DFT results

Compound; Symmetry; Case; Method; Remark; Result; measured
Pb5Mg2S5Se2; R3m, No. 160; -; DFT-r2SCAN; -; orientationally averaged effective hole mass (harmonic average) 0.198 m₀; -
SrSiF6; R-3, No. 148; -; optPBE-vdW; -; me* 0.55 m₀; -
AlGaIn6N8; P3m1, No. 156; +1.2% biaxial strain parallel to (0001); DFT-PBEsol; -; volume per atom 14.4 Å³/atom; -
perovskite NbSrNO2; -; -; DFT-r2SCAN; -; compression modulus 186 GPa; -
YI3; P63/m; -; DFT-PBEsol; -; "mass density 4.801 g/cm^3; average nearest-neighbor distance ⟨dNN⟩ 3.035 angstrom; lattice parameter along the a axis 9.682 angstrom; lattice constant c 4.002 angstrom; average distance from the Y site to its 9 nearest neighbors 3.369 angstrom"; YI3 (trigonal, R-3): density 4.62 g/cm³
C4Br4S3; P-1, No. 2; -; HSE06+D3(BJ); doubtful; orientationally averaged effective hole mass (harmonic average) 2.711 m₀; -
ZrRuSi; Imm2; -; DFT-r2SCAN; -; "mass density 7.326 g/cm^3; average nearest-neighbor distance ⟨dNN⟩ 2.530 angstrom; lattice parameter along the a axis 3.979 angstrom; unit-cell edge length b 6.997 angstrom; lattice constant c 7.178 angstrom; shortest Ru–X distance (X any atom) 2.357 angstrom"; -
NbV3; P4/nmm; -; AM05; -; electronic DOS in a window of about ±0.2 eV centered on the Fermi energy 1.524 states/eV per atom; -
BiIn; P4/nmm, No. 129; -1.2% biaxial strain parallel to (100); DFT-PBEsol; doubtful; "electronic DOS in a window of about ±0.2 eV centered on the Fermi energy 0.302 states/eV per atom; mean Fermi speed 6.527 10⁵ m/s; strain energy per atom 1.434 meV atom⁻¹"; -
Si-II; -; -; GFN1-xTB (tight binding); -; "electronic DOS in a window of about ±0.4 eV centered on the Fermi energy 0.531 states/eV per atom; total energy with respect to the Pm-3m structure 150.9 meV atom⁻¹"; -
beta-quartz SiO2; -; +1.2% axial strain in the [0001] direction; GW (G0W0 from PBE); -; calculated E_gap 8.71 eV; unstrained SiO2 (hexagonal, P3121): band gap 8.9 eV (direct)
TlAt; Fm-3m, No. 225; -; DFT (LDA); -; me* 0.24 m₀; -
Mg2Cd3S3Se2; Imm2; -; HSE12; -; calculated E_gap 2.69 eV; -
ZnMnZr2; P4/mmm, No. 123; P = 2.5 GPa; DFT (LDA); -; "electronic DOS in a window of about ±0.2 eV centered on the Fermi energy 0.741 states/eV per atom; mean Fermi speed 3.644 10⁵ m/s"; -
AlIn2GaP3Sb; Pm; +1.6% biaxial strain in the (001) plane; DFT-r2SCAN; -; "strain energy per atom 5.863 meV atom⁻¹; direction-averaged in-plane stress σip (positive for tension) 2.285 GPa"; -
CuZn7O8; P4/mmm, No. 123; -1% biaxial strain parallel to (110); PBEsol+DMFT; -; calculated E_gap 2.63 eV; -
Al3CrCd2O8; R-3m, No. 166; applied [11-20]–[0001] shear of +3.38%; PBEsol0; -; net magnetic moment μ 0.21 μB per atom; -
PdCo2Fe5; I-4m2, No. 119; +1.5% biaxial strain parallel to (001); DFT-PBEsol; -; "lattice parameter along the a axis 4.055 angstrom; lattice constant c 11.48 angstrom; mass density 8.863 g/cm^3; average nearest-neighbor distance ⟨dNN⟩ 2.455 angstrom; shortest Pd nearest-neighbour distance 2.516 angstrom; longest Pd–neighbour distance in the first coordination sphere 2.873 angstrom"; -
Cu4Co; P4_2/m, No. 84; -; DFT-PBEsol; -; net magnetic moment μ 0.26 μB per atom; -
C5H5Cl3Ti; P2_1/m, No. 11; -; HSE06+D3(BJ); -; volume per atom 14.0 Å³/atom; volume 14.71 Å³/atom (296 K, diffraction)
In8Al2P8BiSb; Pm, No. 6; under biaxial strain of +2% in the (010) plane, other dimensions fixed; PET-OMat-S (machine-learned potential); -; "strain energy per atom 8.710 meV atom⁻¹; direction-averaged in-plane stress σip (positive for tension) 2.389 GPa"; -
CaRhF6; R-3; -; SevenNet-l3i5 (machine-learned potential); -; formation enthalpy -2.47 eV atom⁻¹; -
CuPd3Mg4; R-3m, No. 166; -; DFT-PBEsol; -; "C33 179.3 GPa; C44 26.22 GPa; Poisson's ratio (Voigt–Reuss–Hill average) 0.364; vL (polycrystal) 4.585 km s⁻¹; polycrystalline transverse sound velocity 2.122 km s⁻¹; elastic Debye temperature θD 285.6 K"; -
Y4CGa2; I4/mmm; on the lattice of Y4CSn2; SCAN+rVV10; -; calculated E_gap 0.00 eV; -